Computed values

* RhAs3 in Im-3: r2SCANh unit-cell parameter a 8.467 angstrom [experiment: a = 8.443 Å (skutterudite, 298 K)]
* Cs2Sb in Pnma: B3LYP cell volume per atom 54.0 Å3/atom [experiment: volume = 46.27 Å³/atom (diffraction)]
* Li$_2$Mo$_2$O$_5$(SeO$_3$)$_2$ in Pmn2$_1$, r2SCAN-optimized structure: LAK calculated minimum direct band gap 2.75 eV
* body-centered cubic V: r2SCAN+rVV10 V spin moment 0.00 μB
* LiBO$_2$ in P2$_1$/c: vdW-DF2 unit-cell parameter a 5.770 angstrom, b 4.427 angstrom, unit-cell edge length c 6.576 angstrom, lattice angle β 111.81 deg [experiment: a = 5.853, b = 4.346 Å (monoclinic, infinite BO2 chains, single crystal, P2_1/c setting, single-crystal XRD, on the paper's own axes)]
* Heusler Mn$_2$VGa: revPBE+D3 cell volume per atom 11.8 Å3/atom [experiment: volume = 14.15 Å³/atom (diffraction)]
* 3R-ZrCl$_2$: HSEsol cell volume per atom 22.4 Å3/atom [experiment: volume = 21.33 Å³/atom (diffraction)]
* Ni in Fm-3m: DFT-PBEsol isotropic shear modulus 109 GPa, E$_{iso}$ 283 GPa, isotropic Poisson ratio ν 0.296, elastic modulus C$_{11}$ 321 GPa, elastic modulus C$_{12}$ 186 GPa, elastic modulus C$_{13}$ 186 GPa [experiment: shear modulus = 80 GPa, Young's modulus = 207 GPa (fcc, average), Poisson's ratio = 0.3 (annealed), C11 = 248.1 GPa (fcc, 298 K), C12 = 147.3 GPa (single crystal, 293 K, adiabatic)]
* vuorelainenite (MnV$_2$O$_4$): optB86b-vdW cell volume per atom 10.6 Å3/atom [experiment: volume = 11.04 Å³/atom (diffraction)]
* NaV2O5 in Pmmn, on the r2SCAN+U structure: r2SCAN+U with independent particles and G0W0's gap (remark: at long wavelengths) refractive index 2.40, birefringence 0.884
* Cu in Fm-3m: PBEsol, at 300 K with vibrations, on the crystal relaxed again in that cell volume per atom 11.5 Å3/atom [experiment: volume = 11.81 Å³/atom (diffraction)]
* Nd$_3$Ni$_{13}$B$_2$ in P6/mmm: rVV10 (remark: 4f moments left out) Ni spin moment 0.27 μB